DFT results

NaLuTe₂ (#141)
functional: HSE
calculated least direct gap: 1.79 eV

Ti₄C₂N (#12)
functional: r²SCAN
volume: 11 Å³/atom

ThUCl₈ (#82)
functional: r2SCAN+U
energy of formation: -2.3 eV/atom

hexagonal LiZnSb
functional: r2SCANh
energy of formation: -0.5 eV/atom

BaSrSbCl (Pnma)
functional: r2SCAN+rVV10
net moment: 0.0 μB/atom

LiUSbO6 (R3)
functional: r²SCAN
density: 6.72 g/cm³
energy above competing phases: 45 meV/atom
cohesive energy: 5.37 eV/atom

Zr₂N₂Se (#164)
functional: r2SCAN+rVV10
energy of formation: -1.9 eV/atom

Na₂CuPdCl₆ (#11)
functional: r2SCAN+rVV10
largest atomic moment: 0.58 μB
magnetisation: 0.00 T
lead of parallel spins over the best other order: -6.3 meV per magnetic atom

FePtCu (#44)
functional: r²SCAN
largest atomic moment: 3.26 μB
magnetisation: 1.04 T
size of the spin polarisation at Fermi level: 44 %
lead of parallel spins over the best other order: 93 meV per magnetic atom

kagome Fe₃Sn₂ (#166)
functional: r²SCAN
largest atomic moment: 2.64 μB
magnetisation: 1.04 T
size of the spin polarisation at Fermi level: 23 %
lead of parallel spins over the best other order: 10 meV per magnetic atom
experiment: ordered moment = 2.1 μB (single crystal, for Fe, 5 K, saturation magnetization per Fe), net moment = 1.26 μB/atom (roughly, at 5 K, by magnetometry, on a single crystal)

MnVSe2 (R3m)
functional: r²SCAN
energy of formation: -0.9 eV/atom

Mn₂WO₆ (#182)
functional: r2SCAN+rVV10
energy of formation: -2.2 eV/atom